According to LAK, CuAu-ordered AlGaN2 (+1.6% biaxial strain parallel to (001)) has a calculated minimum direct band gap of 3.562 eV.
According to HSE06@PBE, wurtzite zinc(II) oxide (#186) (+2% uniaxial deformation along [0001]) has a calculated minimum direct band gap of 2.515 eV. As measured, unstrained ZnO (P63mc) has a band gap of 3.37 eV (300 K).
At the r²SCAN0 level, BaAlGeH (P3m1) shows a calculated minimum direct band gap of 2.542 eV.
At the GW (G0W0 from PBEsol) level, zinc blende indium(III) phosphide (#216) shows a calculated minimum direct band gap of 1.164 eV. When it is measured, the band gap is 1.34 eV (zincblende, 300 K, direct).
At the DFT (PBE) level, alpha-alane (AlH3) (+0.75% biaxial strain parallel to (0001)) shows a calculated minimum direct band gap of 2.208 eV. In experiments on unstrained AlH3 (R-3c), the optical gap is 3.72 eV (powder, UV-vis diffuse reflectance absorption edge).
According to DFT (PBE), Al2PSb (#115) has a calculated minimum direct band gap of 0.613 eV.
At the GW (G0W0 from PBE) level, HAlO2 (Pmn21) shows a calculated minimum direct band gap of 8.832 eV.
At the PBE+D3 level, rock-salt CaTe (Fm-3m) (+1% biaxial strain in the (001) plane) shows a calculated minimum direct band gap of 2.622 eV.
According to r²SCAN+rVV10, bismuth oxysulfide (#164) has a calculated minimum direct band gap of 2.317 eV.
According to GW (G0W0 from PBE), boron nitride (#42) has a calculated minimum direct band gap of 6.238 eV. Experiment gives BN (hexagonal (h-BN), P63/mmc) a smallest direct gap of 6.4 eV (film, 300 K, photocurrent spectroscopy).
At the HSE06 hybrid DFT level, GeSi (#187) (-3.6% biaxial strain parallel to (10-10)) (remark: doubtful: the step to a band edge, which was taken from another method's bands, may not hold here) shows a calculated minimum direct band gap of 0.615 eV.
According to HSE06@PBE, rock salt strontium telluride (#225) (+1.6% biaxial strain parallel to (001)) has a calculated minimum direct band gap of 3.257 eV. Experimentally, unstrained SrTe (Fm-3m) has a smallest direct gap of 3.6 eV (optical spectroscopy).
According to HSE06@PBE, zinc blende ZnSe (#216) has a calculated minimum direct band gap of 2.390 eV. Measurements on it find a band gap of 2.7 eV (bulk).
At the GW (G0W0 from PBE) level, cubic boron phosphide (pressure: 5 GPa) shows a calculated minimum direct band gap of 4.328 eV. In the lab, BP (F-43m) shows a smallest direct gap of 4.25 eV (film, photo- and electroreflectance).
According to HSE06@PBE, As4BrKO6 (#191) (in the KAs4O6Cl lattice) has a calculated minimum direct band gap of 4.546 eV.
At the DFT (PBEsol) level, Cs2NaSbCl6 double perovskite (Fm-3m) shows a calculated minimum direct band gap of 3.152 eV.
At the DFT (PBEsol) level, lithium antimonide (#225) (+1.6% uniaxial deformation along [110]) shows a calculated minimum direct band gap of 2.320 eV. In the lab, Li3Sb (Fm-3m) shows a smallest direct gap of 3.1 eV (film, optical).
According to HSEsol, BeHgS2 (beryllium mercury sulfide) (#115) has a calculated minimum direct band gap of 2.101 eV.
According to HSE06@PBE, antiperovskite NSbSr3 (pressure: 1 GPa) has a calculated minimum direct band gap of 1.116 eV. As measured, NSbSr3 (Pm-3m) has an optical gap of 1.15 eV (at an unstated temperature, by diffuse reflectance, on a powder).
At the HSE06@PBE level, α-cristobalite silicon dioxide shows a calculated minimum direct band gap of 7.409 eV. When SiO2 (P42/mnm) is measured, the optical gap is 8.75 eV (single crystal, 290 K, optical absorption threshold).
At the DFT-LDA level, cubic perovskite cesium cadmium fluoride (#221) shows a calculated minimum direct band gap of 4.218 eV.
According to GW (G0W0 from PBE), MgCaO2 (R-3m) has a calculated minimum direct band gap of 6.410 eV.
At the HSE06@PBE level, octalithium stannate (#148) shows a calculated minimum direct band gap of 5.822 eV.
At the GW (G0W0 from PBE) level, AlCaHSi (#156) (-2% biaxial strain parallel to (0001)) shows a calculated minimum direct band gap of 1.806 eV.
At the HSE06 hybrid DFT level, TiSiC2 (P3m1) (-2% uniaxial strain along [0001]) shows a calculated minimum direct band gap of 1.763 eV.
According to HSE06@PBE, scheelite-type sodium perrhenate has a calculated minimum direct band gap of 5.182 eV.
According to AM05, zinc-blende ZnS (F-43m) has a calculated minimum direct band gap of 2.200 eV. As measured, it has a band gap of 3.54 eV (sphalerite, 298 K).
At the HSE06@PBE level, Mg2Si (Fm-3m) shows a calculated minimum direct band gap of 2.560 eV. In the lab, it shows a smallest direct gap of 2.17 eV (roughly, at 77 K, by reflectivity).
At the GW (G0W0 from PBE) level, potassium hydride (#225) shows a calculated minimum direct band gap of 5.949 eV.
At the DFT (PBEsol) level, tetragonal rutile stannic oxide (pressure: 1.5 GPa) shows a calculated minimum direct band gap of 0.956 eV. Experiment gives SnO2 (P42/mnm) a band gap of 3.5 eV (n-type electrode).
According to PBE0, rock-salt LiCl (Fm-3m) has a calculated minimum direct band gap of 8.666 eV. When it is measured, the band gap is 9.4 eV.
According to DFT (PBEsol), defect chalcopyrite Al2HgTe4 has a calculated minimum direct band gap of 1.162 eV.